Within r2SCAN, Co4ScZr3 [Im-3m, No. 229] is found to have a largest atom-resolved magnetic moment of 1.41 Bohr magnetons, a Js of 0.29 T, a magnitude of the spin polarisation of the Fermi-level density of states of 59 % and a min(E_non-FM) − EFM of 87 meV per magnetic atom.

Within r2SCAN+rVV10, MgMn3Te4 [Pmma, No. 51] is found to have a max. AM spin splitting of 0.69 eV, an avg. altermagnetic splitting ΔE_avg of 0.125 eV and an altermagnetic (AM) stabilisation energy ΔE = min(E_non-AM) − min(EAM) of 5.7 meV per magnetic atom.

EuTe2 (europium ditelluride) [Pnma, No. 62] was studied in PBE, where its E_f equals -1.15 eV/atom.

Within PBE, L12 ScPt3 [Pm-3m] is found to have an average volume per atom of 16.1 Å3/atom. Experimentally, ScPt3 (Pm-3m) has a volume of 15.50 Å³/atom (diffraction).

Within r2SCAN+U, AgCoF8 [C2/m, No. 12] is found to have a theoretical density of 4.10 g/cc and an energy relative to competing phases of 31 meV/atom.

Within r2SCAN, CrLiS2 [Fd-3m, No. 227] is found to have a largest atom-resolved magnetic moment of 2.81 Bohr magnetons, a Js of 0.55 T and a min(E_non-FM) − EFM of 4 meV per magnetic atom. In the lab, CrLiS2 (P-3m1) shows an ordered moment of 2.26 μB (for Cr, powder neutron diffraction).

P2PbSe6Sr [Pc, No. 7] was studied in HSE06, where its computed minimum direct energy gap equals 2.80 eV.

Ag4AsClO4 [P2_1, No. 4] (gap: HSE06, wavelength: 589, thickness: 500) was studied in r2SCAN+rVV10 with independent particles and HSE06's gap, at long wavelengths, where its long-wavelength refractive index (IPA) equals 2.15 and its zero-frequency birefringence at the independent-particle level equals 0.039.

Within r2SCAN+U, MnNiO6Sr2 [Fm-3m, No. 225] is found to have a theoretical density of 5.66 g/cc and a density of states at the Fermi level of 0.55 per eV per atom.

SbSCl (antimony sulfochloride) [Pm, No. 6] was studied in HSE06, where its computed electronic band gap equals 2.32 eV.

TcOCl2·2H2O [I222, No. 23] was studied in r2SCAN+rVV10, where its E_f equals -1.11 eV/atom.

Within r2SCAN, Al3Ga2GeTi2 [C222, No. 21] is found to have an elastic shear modulus of 96 GPa and a modulus of elasticity of 226 GPa.

Within HSE06, K3ScV2O8 [P-3m1] is found to have a computed minimum direct energy gap of 4.80 eV.

Within rev-vdW-DF2, ClTi2 [P-3m1, No. 164] is found to have an average volume per atom of 18.0 Å3/atom.

Within r2SCAN+rVV10, BaC2Ni [P4/nmm, No. 129] is found to have an average volume per atom of 20.7 Å3/atom.

Li10Ge5IrO18 [P1] was studied in r2SCAN, where its magnetic moment equals 0.00 μB per atom.